Calculated properties

Measurements on PbVO3 (P4mm) find a volume of 13.49 Å³/atom (293 K, diffraction).
Task: estimate the r2SCAN+U result for cubic PbVO3 (Pm-3m).
Answer: volume per atom 11.7 Å³ per atom